Calculated properties

Measurements on unstrained WSe2 (P63/mmc) find a volume of 20.26 Å³/atom (diffraction). Calculations on 2H-tungsten diselenide (P6₃/mmc) (under biaxial strain of +2% in the (0001) plane) with LDA yield a cell volume per atom of 20.1 A^3/atom.
As measured, unstrained GaSe (P63/mmc) has a band gap of 1.94 eV (photoconductivity onset). With LDA, we obtain for β-gallium selenide (-2.25% biaxial (0001) strain at constant perpendicular cell length) a theoretical band gap of 0.91 eV.
Calculations on AlSbP₂Br₂ (P2/m) (at 4 gigapascals) with PBE+D3(BJ) yield a density of states N(E) averaged over approximately EF ± 0.2 eV of 0.226 states/eV per atom.
Calculations on Ba₂ZrTiO₆ (P4/mmm) (under biaxial strain of -2% in the (001) plane) with PBE (remark: doubtful) yield a strain energy of 12.52 meV/atom.
Experimentally, unstrained TiO2 (anatase, I41/amd) has a smallest direct gap of 3.5 eV. Calculations on titanium dioxide (TiO₂) (Fd3̄m) (under biaxial strain of +0.75% in the (001) plane) with GW (G0W0 from PBE) yield a theoretical Eg^dir of 5.646 eV.
Calculations on SrPb₃ (Pm3̄m) with PBEsol yield a density of 9.758 g/cm^3, a mean nearest-neighbor separation of 3.494 angstrom, an a-axis lattice constant of 4.942 angstrom and an average distance from the Sr site to its 12 nearest neighbors of 3.494 angstrom.
When unstrained Si (Fd-3m) is measured, the density is 2.34 g/cm³ (approximate). Calculations on beta-tin silicon (under uniaxial strain of +4.5% in the [110] direction) with PBEsol yield an a-axis lattice constant of 4.867 angstrom, a lattice constant c of 2.583 angstrom, a density of 3.052 g/cm^3, a mean nearest-neighbor separation of 2.518 angstrom, a minimum first-shell coordination distance d_min of Si of 2.518 angstrom and a longest Si bond length in the first coordination shell of 2.583 angstrom.
With PET-MAD-S 1.6 (machine-learned potential), we obtain for SiSn (P3m1) a modulus of rigidity (Hill average) of 31.70 GPa, a VRH Young's modulus of 80.50 GPa, a c11 of 104.0 GPa, a c12 of 42.34 GPa, a c13 of 26.64 GPa and a c33 of 124.9 GPa.
Calculations on Ti₅CN₄ (C2/m) ([001]–[010] shear strain: +0.75%) with GFN1-xTB (tight binding) yield a strain energy of 0.167 meV/atom and a shearing stress of 0.797 GPa.
Calculations on Y2AlP3 (P-6m2) with PET-OMAD-S (machine-learned potential) yield a lowest zone-center optical phonon frequency (negative if imaginary) of 68.21 cm⁻¹.
With PBEsol, we obtain for AgCuAl₂ (P6̄m2) (-1.5% biaxial (0001) strain at constant perpendicular cell length) (remark: without LO-TO splitting) a highest Γ-point phonon frequency of 304 cm⁻¹.
With PET-OMAD-S (machine-learned potential), we obtain for In₈AsPSb₆ (Imm2) a cell volume per atom of 32.5 A^3/atom.
With PBE, we obtain for Mg₃CdZn₂O₆ (Cm) an electron effective mass m* of 0.25 m_0.
Calculations on InSc₃Al₂N₆ (P3m1) with PBEsol yield a density of 4.070 g/cm^3, a mean nearest-neighbor separation of 2.005 angstrom, an a-axis lattice constant of 3.329 angstrom, a lattice constant c of 16.48 angstrom and an average distance from the Sc site to its 4 nearest neighbors of 2.070 angstrom.
Calculations on Heusler Ni₂TiAl with PET-OMat-S (machine-learned potential) yield a lowest zone-center optical phonon frequency (negative if imaginary) of 107.4 cm⁻¹.
With HSE06@PBE, we obtain for a sheet of HgZnCl4 a conduction band minimum below the vacuum level of 4.30 eV.
With PBE, we obtain for MgAl₂ZrO₆ (R32) a density of 4.536 g/cm^3, a mean nearest-neighbor separation of 1.927 angstrom, an a-axis lattice constant of 5.154 angstrom, a lattice constant c of 12.68 angstrom and an average distance from the Mg site to its 3 nearest neighbors of 2.011 angstrom.
With r2SCAN, we obtain for TaZrV₂Si₄ (Pmm2) a density of 6.700 g/cm^3, a mean nearest-neighbor separation of 2.515 angstrom, an a-axis lattice constant of 3.542 angstrom, a unit-cell edge length b of 7.208 angstrom, a lattice constant c of 4.721 angstrom and an average distance from the Ta site to its 12 nearest neighbors of 2.826 angstrom.
With PBEsol+U, we obtain for Pb₂FeHgO₄ (P4/mmm) a net spin moment of 0.50 μB/atom.
Calculations on a two-dimensional crystal of BiSbSe₂Te (biaxial strain ε∥ = -2%) with PBEsol (remark: without LO-TO splitting) yield a highest Γ-point phonon frequency of 199 cm⁻¹.
With TPSS, we obtain for ScGa₃O₆ (Cm) (under biaxial strain of +3% in the (001) plane) a theoretical Eg^dir of 2.686 eV.
With PBEsol, we obtain for Fe₃CoNi (Fmm2) (under biaxial strain of -1.2% in the (100) plane) a cell volume per atom of 10.9 A^3/atom.
Calculations on ZrGe₂N₄ (R3m) (under uniaxial strain of +3% in the [0001] direction) with PET-OMAD-S+D3(BJ) (machine-learned potential) yield a cell volume per atom of 11.3 A^3/atom.
Experimentally, unstrained SiO2 (rutile (stishovite), P42/mnm) has a highest zone-centre phonon of 967 cm⁻¹ (Raman scattering). With PBEsol, we obtain for orthorhombic tridymite (silica) (C222₁) (under biaxial strain of -0.75% in the (001) plane) (remark: without LO-TO splitting) a highest Γ-point phonon frequency of 1240 cm⁻¹.
With PBEsol, we obtain for TiMoN (P3m1) a density of 7.304 g/cm^3, a mean nearest-neighbor separation of 2.065 angstrom, an a-axis lattice constant of 2.993 angstrom, a lattice constant c of 4.625 angstrom and an average distance from the N site to its 6 nearest neighbors of 2.074 angstrom.
In the lab, K6ZnS4 (P63mc) shows a = 9.779, c = 7.623 Å (powder X-ray diffraction). Calculations on K₆ZnS₄ (P6₃mc) with r2SCAN yield a density of 2.243 g/cm^3, a mean nearest-neighbor separation of 2.819 angstrom, an a-axis lattice constant of 9.792 angstrom, a lattice constant c of 7.634 angstrom and a K-site bond distance averaged over the first neighbor shell of 3.546 angstrom.
With PBE+U, we obtain for Cs₂Li₃CrO₄ (Ibam) a maximum local spin moment of 2.840 μB.
With LDA (VWN), we obtain for ZnSe2 (P-3m1) (remark: doubtful: it includes the strain energy of another functional's geometry) an energy difference ΔE vs. the pyrite-type (Pa-3) polymorph of 190.2 meV/atom.
Calculations on CoCuGeSi (Pm) (+0.8% uniaxial strain along [010]) with PBEsol yield an a-axis lattice constant of 5.251 angstrom, a unit-cell edge length b of 3.413 angstrom, a lattice constant c of 5.782 angstrom, a density of 7.153 g/cm^3, a mean nearest-neighbor separation of 2.311 angstrom and a minimum first-shell coordination distance d_min of Ge of 2.312 angstrom.
When Ga2PAs (alloy, F-43m) is measured, the band gap is 2.0 eV (300 K). With r²SCAN+D4, we obtain for Ga₂PAs (P3m1) a theoretical band gap of 1.29 eV.
With MACE-MPA-0 (machine-learned potential), we obtain for Cd₂LaSbO₆ (R3̄) a cell volume per atom of 14.6 A^3/atom.
With WC, we obtain for a two-dimensional crystal of arsenic triselenide (As₂Se₃) (εxx = +2.4%, other strain components zero, x ∥ shortest lattice vector) a conduction band minimum below the vacuum level of 4.71 eV.